DFT results

GaAlN2 (gallium aluminum nitride) (Cm, No. 8) (under biaxial strain of -0.75% in the (100) plane) was studied in HSE06@PBE, where its calculated energy band gap equals 4.40 eV. A-type lanthana (-1% [11-20] uniaxial strain) was studied in PBE0@PBE, where its calculated energy band gap equals 6.44 eV. Experimentally, unstrained La2O3 (P-3m1) has a band gap of 5.5 eV (optical edge). Within HISS, the Ba-Eu-Ir-Zn compound BaEuIrZn6 (P3m1, No. 156) (with the lattice vectors of BaCaIrZn6) is found to have a calculated energy band gap of 0.00 eV. the Cr-Mn-Ni compound CrMn3Ni2 (Amm2, No. 38) (pressure: 12 GPa) was studied in PBEsol, where its calculated energy band gap equals 0.00 eV. C14H4Br10 (P-1) (at 3 GPa) was studied in DD-RSH-CAM, where its calculated energy band gap equals 4.45 eV. Within LAK, Mg2ZrMnN4 (magnesium zirconium manganese nitride) (P2/m, No. 10) is found to have a calculated energy band gap of 0.52 eV. Within HSE06, InGe2Te3 (Immm, No. 71) (under biaxial strain of +1.5% in the (001) plane) is found to have a calculated energy band gap of 0.00 eV. Within B1WC, Cd3ZnS4 (cadmium zinc sulfide) (R-3m, No. 166) (pressure: 12 GPa) is found to have a calculated energy band gap of 1.03 eV. MgMnSe2 (magnesium manganese selenide) (P-4m2, No. 115) (under biaxial strain of -1% in the (001) plane) was studied in GW (G0W0@r²SCAN), where its calculated energy band gap equals 2.70 eV. Within HSE06, BaScLiTe3 (barium scandium lithium telluride) (P21/m, No. 11) is found to have a calculated energy band gap of 1.30 eV. MnKOSe (P4/nmm, No. 129) was studied in HSE06 (remark: not the ground state), where its calculated energy band gap equals 0.00 eV. Within HSE06+D3(BJ), AuSi6F5 (Cmcm, No. 63) is found to have a calculated energy band gap of 0.55 eV. Within GW (G0W0@HSE06), Ag2MgSnS4 (silver magnesium tin sulfide) (Ama2, No. 40) is found to have a calculated energy band gap of 1.64 eV. Within HSE06, Sr2Co3Ag4 (Fmmm) (remark: not the ground state) is found to have a calculated energy band gap of 0.00 eV. C5H11NO5 (Cc, No. 9) (pressure: 4 GPa) was studied in r²SCAN+D3(BJ)-ATM, where its calculated energy band gap equals 5.36 eV. Within HSE06, the Mn-Sn compound Mn8Sn (I4/mmm, No. 139) (+2% axial strain along [001] at fixed cross-section) is found to have a calculated energy band gap of 0.00 eV. In7Te (indium telluride) (Fm-3m, No. 225) (+1.6% axial strain along [111] at fixed cross-section) was studied in HSE12s+SOC, where its calculated energy band gap equals 0.00 eV. LiTiSe2 (lithium titanium selenide) (R-3m, No. 166) was studied in HSE06, where its calculated energy band gap equals 0.00 eV. Within HSE06, ilmenite nickel(II) titanate (R-3, No. 148) (-2% [0001] uniaxial strain) is found to have a calculated energy band gap of 4.06 eV. Within HSE06, AuPbBi (P3m1) (on the lattice of AuSnBi) is found to have a calculated energy band gap of 0.00 eV. Within vdW-DF-C09, TiCaSiGeO7 (P1, No. 1) is found to have a calculated energy band gap of 3.19 eV. Within HSE12, PtIn2SnO6 (R3) is found to have a calculated energy band gap of 0.00 eV. Within HSE06, HfK2HF5 (Amm2, No. 38) (pressure: 8 GPa) is found to have a calculated energy band gap of 6.91 eV. GaBi3S3Te3 (Pm, No. 6) was studied in HSE06, where its calculated energy band gap equals 1.07 eV.